Computed values

Task: estimate the r2SCAN+rVV10 result for N on the O site (NO) (site 3 of 4) in Sn3GeO8 (Pmmm, #47) (on 1 of 16 sublattice sites).
Answer: net spin magnetic moment per cell 1 μB and maximum site-projected spin moment 0.622 μB

Q: What does PBEsol give for a (110) film of CuCl (about 9 Å thick, with I for the outermost Cl)?
A: The ionization potential (IP) is 4.59 eV.

Task: estimate the HSE06 result for SrCeO3 (P3m1).
Answer: calculated band-gap energy 3.47 eV

Q: What does PBEsol give for Al3As2Sb (I-4m2, #119)?
A: The calculated maximum bandgap in the neighbourhood of the Fermi energy is 1.084 eV and the calculated HOMO-LUMO gap is 1.084 eV.

Task: estimate the LDA result for the (110) face of Na2S (disodium sulfide) (Fm-3m, #225) (slab thickness = 6.8 Å).
Answer: calculated band-gap energy 1.97 eV

Task: estimate the MACE-MPA-0+D3(BJ) (machine-learned potential) result for a neutral Sn-on-Ge antisite (SnGe) in SnGeO4 (Pmn21, #31) (24-atom simulation cell, with respect to the elemental phases).
Answer: ΔEf -0.11 eV

Task: estimate the PBE+D3(BJ) result for Sb on the Sn site (SbSn) in ZrSnSe3Te (P3m1, #156) (on 1 of 4 sublattice sites).
Answer: energy of substitution 0.71 eV

Q: What does mBJ give for Cd5HgS3Te2Se (Pm)?
A: The conduction-band effective mass is 0.17 m_e.

Task: estimate the LDA result for a sheet of BiSbSe2Te.
Answer: electron affinity (EA) 4.92 eV

Q: What does LAK give for GeBiSbTe4 (C2/m, #12)?
A: The DOS near EF (about ±0.4 eV) is 0.403 states/eV per atom.

Experiment gives WSSe (P3m1) an optical gap of 1.9 eV (film, 1 layer, 0 K, photoluminescence).
Q: What does PBE0@PBE give for a neutral Se-on-S antisite (SeS) in WSSe (P-6m2, #187) (24-atom simulation cell)?
A: The calculated maximum bandgap in the neighbourhood of the Fermi energy is 1.969 eV and the calculated HOMO-LUMO gap is 1.969 eV.

Q: What does PBE give for a neutral C vacancy defect (VC) (next to 1 Si) in GeSi3C3Sn (P3m1, #156) (32-atom simulation cell)?
A: The DOS near EF (about ±0.4 eV) is 0.191 states/eV per atom.

Q: What does r2SCAN give for Ge on the Ga site (GeGa) in CdZnGa4O8 (F-43m, #216) (on 1 of 8 sublattice sites) (remark: doubtful: it includes the strain energy of another functional's geometry)?
A: The energy of substitution is 2.29 eV.

Q: What does PET-MAD-S 1.6 (machine-learned potential) give for ZrTaB2 (R-3m, #166)?
A: The ΔEf is -0.55 eV atom⁻¹.

Q: What does PBEsol give for the (111) face of antifluorite lithium sulphide (slab thickness = 13.2 Å) (remark: doubtful: it includes the strain energy of another functional's geometry)?
A: The γ_surf is 0.39 J m⁻².

Q: What does r2SCAN give for P on the O site (PO) (site 1 of 2) in Rb3NbO8 (I-42m, #121) (on 1 of 16 sublattice sites)?
A: The a-axis length is 7.241 Å, the c-axis length is 8.119 Å, the average distance from the dopant site to its nearest neighbor is 1.646 Å and the ΔV_atom/V_atom is 5.858 %.